Compound; Symmetry; Method; Volume per atom [Å³ per atom]; observed
delafossite copper scandium oxide; #166; DFT (r2SCAN); 12.7; volume 12.75 Å³/atom (diffraction)